{"compound": "rhombohedral Sb2SSeTe", "space_group": "R3m", "system": "Si_Sb center (3-fold site), substituted fraction x = 1/14", "method": "PBE+D3(BJ)", "theoretical largest gap near E_F [eV]": 0.251, "theoretical electronic gap between occupied and empty levels [eV]": 0.096}
{"compound": "rhombohedral Sb2Se2Te", "space_group": "R3m", "system": "neutral v_Te center, +3% biaxial strain in the (0001) plane, 35-atom supercell", "method": "PBE+D3", "theoretical largest gap near E_F [eV]": 0.247, "theoretical electronic gap between occupied and empty levels [eV]": 0.247}
{"compound": "Zr3Ge3N8", "space_group": "R-3m", "system": "O substituting for N (next to 3 Ge and 1 Zr), 1 in 16", "method": "WC", "theoretical largest gap near E_F [eV]": 1.109, "theoretical electronic gap between occupied and empty levels [eV]": 0.000}
{"compound": "half-Heusler TiPtGe", "method": "PBEsol", "theoretical largest gap near E_F [eV]": 0.902, "theoretical electronic gap between occupied and empty levels [eV]": 0.902}
{"compound": "monoclinic GaAl5P6", "space_group": "Pm", "system": "neutral P_i center, 24-atom supercell", "method": "r²SCAN", "theoretical largest gap near E_F [eV]": 0.491, "theoretical electronic gap between occupied and empty levels [eV]": 0.000}
{"compound": "rhombohedral MgGeN2", "space_group": "R-3m", "system": "neutral H_i center, 28-atom supercell", "method": "rSCAN", "theoretical largest gap near E_F [eV]": 2.520, "theoretical electronic gap between occupied and empty levels [eV]": 0.000, "measured": "MgGeN2 (Pna21): band gap 4.28 eV (film, optical transmittance)"}
{"compound": "monoclinic SnSSe", "space_group": "C2/m", "method": "HSE06", "theoretical largest gap near E_F [eV]": 1.395, "theoretical electronic gap between occupied and empty levels [eV]": 1.395, "measured": "SnSSe (alloy, P-3m1): band gap 1.59 eV (nanostructure, diffuse reflectance)"}
{"compound": "trigonal WSSe", "space_group": "P-3m1", "system": "Cl_S center, substituted fraction x = 1/8", "method": "PBE", "theoretical largest gap near E_F [eV]": 0.575, "theoretical electronic gap between occupied and empty levels [eV]": 0.000, "measured": "WSSe (P3m1): optical gap 1.89 eV (film, 1 layer, 4 K, reflectance contrast and photoluminescence)"}
{"compound": "Mg2Ga3AlO8", "space_group": "Imm2", "system": "Si substituting for Ga (6-fold site), 1 in 6", "method": "LDA", "theoretical largest gap near E_F [eV]": 3.099, "theoretical electronic gap between occupied and empty levels [eV]": 0.000}
{"compound": "NaMgBO3", "space_group": "C2/c", "method": "HSE06", "theoretical largest gap near E_F [eV]": 5.663, "theoretical electronic gap between occupied and empty levels [eV]": 5.663}
{"compound": "Sc2GaAlS6", "space_group": "R3", "system": "neutral Ga-on-Sc antisite (site 1 of 2), 30-atom cell", "method": "PBEsol", "theoretical largest gap near E_F [eV]": 1.252, "theoretical electronic gap between occupied and empty levels [eV]": 1.252}
{"compound": "InGaO3", "space_group": "R3c", "method": "HSE06@PBE", "theoretical largest gap near E_F [eV]": 3.296, "theoretical electronic gap between occupied and empty levels [eV]": 3.296, "measured": "InGaO3 (β-Ga2O3 type, C2/m): band gap 3.3 eV (approximate)"}